[DFT-PBEsol] Pd2Sc3Zn (space group P4/mmm), (110)-oriented surface, 7.0 Å thin film: surface energy per unit area = 1.40 J m⁻²
[DFT-r2SCAN] CoFe6Ni4Pt (space group Cm), neutral Va_Fe (site 3 of 6), 36 atoms per supercell: average nearest-neighbor outward relaxation at the defect site = -0.049 Å, maximum atomic displacement in the host lattice = 0.099 Å
[PET-OMAD-S (machine-learned potential)] ellisite (AsS3Tl3): cell volume per atom = 25.5 Å3/atom; vs observed: volume = 26.41 Å³/atom (diffraction)
[HSE06+D3] Mo2S3Te (space group C2/m): cell volume per atom = 19.6 Å3/atom
[PET-OMat-S (machine-learned potential)] Sr2CaPt7Si2 (space group C2/m), neutral Si vacancy, 36-atom cell, from the pure elements: formation energy E_f = 1.62 eV
[r²SCAN+rVV10] tetragonal BaO2 (space group I4/mmm), B substituting for O, 1 in 16: substitution energy = 3.20 eV
[HISS] La6Pd13Zn4 (space group Im-3m), Pt substituting for Pd (6-fold site), 1 in 26: DOS within ~0.4 eV of EF = 0.315 states/eV per atom
[PET-OMat-S (machine-learned potential)] Al3As4In2P (space group I-4m2), neutral Va_Al (next to 2 As and 2 P), relative to the pure elements, supercell of 30 atoms: formation energy E_f = 3.95 eV
[DFT-HSE06] HNSr (space group Cmcm), (001)-oriented surface, 13.6 Å thin film: surface energy per unit area = 0.31 J m⁻²
[DFT-PBEsol] Nb2Ru3Y (space group P4/mmm), (110)-oriented surface, 6.7 Å thin film: work function φ = 4.13 eV
[HSE12s] Ag5Cu (space group P-3m1), (10-10)-oriented surface, 12.3 Å thin film: work function φ = 4.10 eV
[MS0] Ge2Mn (space group Fmmm): DOS within ~0.4 eV of EF = 0.262 states/eV per atom, near-EF spin polarization = 57.63 %, largest on-site spin moment = 1.097 μ_B
[DFT-r2SCAN] GeMo2Si3 (space group P4mm), Ga_Ge, substituted fraction x = 1/4: DOS within ~0.4 eV of EF = 0.210 states/eV per atom
[r²SCAN+rVV10+SOC] Ba5Bi3 (space group P63/mcm): DOS within ~0.4 eV of EF = 0.402 states/eV per atom
[DFT-r2SCAN] EuC2 (space group I4/mmm), (100) surface, 7.6 Å film: DOS within ~0.2 eV of EF = 1.692 states/eV per atom, near-EF spin polarization = 93.78 %, largest on-site spin moment = 6.762 μ_B
[DFT (LDA)] AlGa2In3Sb6 (space group Pmm2), Sn_Sb (site 5 of 6), substituted fraction x = 1/12: calculated energy gap between occupied and unoccupied states = 0.000 eV